First-principles data

rev-vdW-DF2 predicts that AlB2-type hafnium diboride (+3% uniaxial strain along [11-20]) has an average volume per atom of 10.1 Å^3/atom. Measurements on unstrained HfB2 (P6/mmm) find a volume of 9.90 Å³/atom (diffraction).